Within PBE, a freestanding sheet of monoclinic PdNb2S3Se3 in #8 (1 layer) (remark: doubtful) is found to have a work function of 5.33 eV.
A neutral Ge vacancy (V(Ge)) in trigonal PtGeSb2Te5 in #156 (36-atom cell, from the pure elements) was studied in rev-vdW-DF2, where its defect formation enthalpy ΔHf equals -0.42 eV.
A freestanding sheet of monoclinic Mo3SSe4Te in #8 (1 layer) was studied in PBE+D3(BJ), where its mean nearest-neighbour distance equals 2.505 Å, its vertical height h between the lowest and highest atoms equals 3.596 Å, its a-axis length equals 3.294 Å and its b equals 17.08 Å.
A freestanding sheet of trigonal In2GaSeS3 in #156 (2 layers) was studied in r²SCAN+D3(BJ), where its density of states within about 0.2 eV of the Fermi energy equals 0.423 states/eV per atom.
Within GFN1-xTB (tight binding), a neutral C vacancy in CSi7 in Amm2 (32-atom cell) is found to have a density of states within about 0.4 eV of the Fermi energy of 0.325 states/eV per atom.
Within WC, C substituting for N in Hf3N2O3 in Cmcm (12.5% C) (remark: doubtful) is found to have a total magnetization of the cell of 1 Bohr magnetons and a maximum local spin moment of 0.552 Bohr magnetons.
Within PBEsol, neutral H at an interstitial site (H(i)) in monoclinic CdMnSe2 (cadmium manganese selenide) in #8 (32-atom cell) is found to have a total magnetization of the cell of 1 Bohr magnetons and a maximum local spin moment of 4.044 Bohr magnetons.
Experiment gives K2Se (Fm-3m) a volume of 37.69 Å³/atom (diffraction). Within PET-OMat-S (machine-learned potential), antifluorite potassium selenide is found to have an atomic volume of 38.9 Å^3/atom.
Within PBE+D3(BJ), a substitutional Nb impurity at the Ta site (Nb(Ta)) in trigonal TaWS3Se in #156 (1 in 4) is found to have an a-axis length of 3.255 Å, a unit-cell edge length c of 12.22 Å, a ⟨dNN⟩ (dopant site, 6-fold coordination) of 2.510 Å and a ΔV_atom/V_atom of -0.156 %.
the rhombohedral ordered PbS0.5Se0.5(11-20) surface in #166 (4.3 Å film) was studied in PBE, where its specific surface energy equals 0.19 J/m2.
Within HSE06@PBE, rhombohedral Mg3InGaO6 (magnesium indium gallium oxide) in #160 is found to have a calculated width of the largest electronic gap close to EF of 3.692 eV and a calculated energy separation between the highest filled and lowest empty states of 3.692 eV.
Within SCAN, trigonal Al2InGa3N3P3 in #157 is found to have a calculated energy separation between the highest filled and lowest empty states of 0.000 eV.
Measurements on BaS (Fm-3m) find a band gap of 3.78 eV (rock salt, indirect). rock-salt BaS in Fm-3m was studied in r²SCANh, where its calculated width of the largest electronic gap close to EF equals 3.160 eV and its calculated energy separation between the highest filled and lowest empty states equals 3.160 eV.
A freestanding sheet of orthorhombic ordered W0.5Mo0.5Te2 in #31 (2 layers) was studied in PBE+D3(BJ), where its mean nearest-neighbour distance equals 2.734 Å, its vertical height h between the lowest and highest atoms equals 10.97 Å and its average spacing between neighboring layers equals 6.823 Å.
Within LDA, the cubic yttrium dodecaboride(0 0 1) surface in #225 (7.5 Å film) is found to have a density of states within about 0.2 eV of the Fermi energy of 0.323 states/eV per atom.
A (100)-cut slab of manganese aluminum germanide (about 8 Å thick, with Hf for the outermost Mn) was studied in optB86b-vdW, where its density of states within about 0.2 eV of the Fermi energy equals 0.534 states/eV per atom, its spin polarisation of the electronic states near the Fermi level equals -11.33 % and its maximum local spin moment equals 2.138 Bohr magnetons.